First-principles data

## stannite Cu2CdSiTe4 (I-42m), +1.5% biaxial strain in the (001) plane
evGW@r2SCAN results
calculated direct band gap: 1.018 eV

## SrBi2HfO6 (strontium bismuth hafnium oxide) (R3, #146), under 3 GPa
HSE12 results
calculated direct band gap: 4.657 eV

## Ga2Si2O7 (Fd-3m), on the lattice of In2Si2O7
r2SCAN0+SOC results
calculated direct band gap: 4.301 eV

## SrCaNI (R3m, #160), lattice parameters set to SrCaNBr values
GLLB-SC results
calculated direct band gap: 4.169 eV

## MgGeN2 (I-42d, #122), under 9 GPa
HSE06 results
calculated direct band gap: 4.351 eV
experiment: MgGeN2 (Pna21): band gap = 4.28 eV (film, optical transmittance)

## In3Al3NP5 (P3m1, #156), under 3 GPa
HISS results
calculated direct band gap: 0.700 eV

## CdBiO2I (I4mm, #107)
DD-r2SCANH results
calculated direct band gap: 3.241 eV
experiment: CdBiO2I (alloy, I4/mmm): band gap = 2.52 eV (nanostructure, optical absorption edge)

## ordered In0.75Ga0.25N (I-42m, #121)
HSE06 results
calculated direct band gap: 0.936 eV